First-principles data

When Ir (Fm-3m) is measured, the bulk modulus is 341 GPa (fcc, powder, 300 K, XRD in diamond-anvil cell).
Task: estimate the DFT-PBEsol result for fcc Ir (space group Fm-3m).
Answer: K0 386 GPa

Task: estimate the DFT-PBEsol result for rhombohedral CdZnSn₂O₆ (space group R3, rhombohedral).
Answer: K0 148 GPa

Q: What does SevenNet-0 (machine-learned potential) give for rhombohedral Fe₂Co₃Ni₃ (space group R3̄m, rhombohedral)?
A: The K0 is 112 GPa.

Task: estimate the MACE-MPA-0 (machine-learned potential) result for trigonal Y₂PTe₂O (space group P3̄m1, trigonal).
Answer: K0 75 GPa

Q: What does MACE-MPA-0 (machine-learned potential) give for orthorhombic SrPbRu₂O₆ (space group Amm2, orthorhombic)?
A: The K0 is 123 GPa.

When PbTiO3 (tetragonal perovskite, P4mm) is measured, the bulk modulus is 82.4 GPa (Birch-Murnaghan fit, K0' assumed 4.0, X-ray diffraction compression).
Q: What does DFT-PBEsol give for cubic perovskite PbTiO₃?
A: The K0 is 190 GPa.

Task: estimate the SevenNet-0+D3(BJ) (machine-learned potential) result for LiBaH3 (space group Pm-3m).
Answer: K0 44 GPa

When MgS (Fm-3m) is measured, the bulk modulus is 78.9 GPa (powder, high-pressure equation of state).
Task: estimate the DFT-PBEsol result for rock salt MgS (space group Fm3̄m, cubic).
Answer: K0 79 GPa

Task: estimate the PET-OMAD-S (machine-learned potential) result for In2AlP3 (space group P3m1).
Answer: K0 70 GPa

Q: What does MACE-MPA-0 (machine-learned potential) give for cubic Cs₂WI₆ (space group Fm3̄m, cubic)?
A: The K0 is 6 GPa.

Experimentally, Si (cubic diamond, Fd-3m) has a bulk modulus of 98 GPa (298 K).
Q: What does DFT-PBE give for hexagonal diamond Si?
A: The K0 is 89 GPa.

Q: What does DFT-PBE give for sodalite-type Cd₄Al₆O₁₂S?
A: The K0 is 98 GPa.

Task: estimate the DFT-r2SCAN result for chalcopyrite MgGeAs₂.
Answer: K0 60 GPa

Task: estimate the PET-OMat-S (machine-learned potential) result for rhombohedral CoRhAl₄ (space group R3̄m, rhombohedral).
Answer: K0 117 GPa

In the lab, Ru (P63/mmc) shows a bulk modulus of 320.8 GPa (300 K).
Q: What does DFT-PBE give for face-centered cubic Ru?
A: The K0 is 307 GPa.

Q: What does DFT-PBEsol give for trigonal ZnSiN₂ (space group P3m1, trigonal)?
A: The K0 is 184 GPa.

Experiment gives GaAs (F-43m) a bulk modulus of 74.7 GPa.
Task: estimate the GFN1-xTB (tight binding) result for hexagonal GaAs (space group P6₃/mmc, hexagonal).
Answer: K0 65 GPa

Q: What does DFT-PBEsol give for monoclinic GeSi₇C₈ (space group Pm, monoclinic)?
A: The K0 is 218 GPa.

Q: What does vdW-DF-cx give for cubic AuAgZn₂ (space group Fm3̄m, cubic)?
A: The K0 is 126 GPa.

As measured, unstrained CdS (hexagonal, P63mc) has a bulk modulus of 59 GPa (polycrystal, 293 K).
Q: What does DFT-PBE give for CdS (space group P63mc) (on the lattice of CdSe)?
A: The K0 is 28 GPa.

Task: estimate the DFT-PBE result for cubic YF₃ (space group Pm3̄m, cubic).
Answer: K0 72 GPa

When CuGaO2 (delafossite, R-3m) is measured, the bulk modulus is 202 GPa (powder).
Task: estimate the DFT-PBEsol result for CuGaO2 (space group Pna21).
Answer: K0 99 GPa

Q: What does DFT-PBE give for tetragonal GeSiO₄ (space group P4̄2₁m, tetragonal)?
A: The K0 is 234 GPa.

Measurements on Al (Fm-3m) find a bulk modulus of 70 GPa.
Q: What does DFT-PBE give for α-Al (initial symmetry R3̄m)?
A: The K0 is 79 GPa.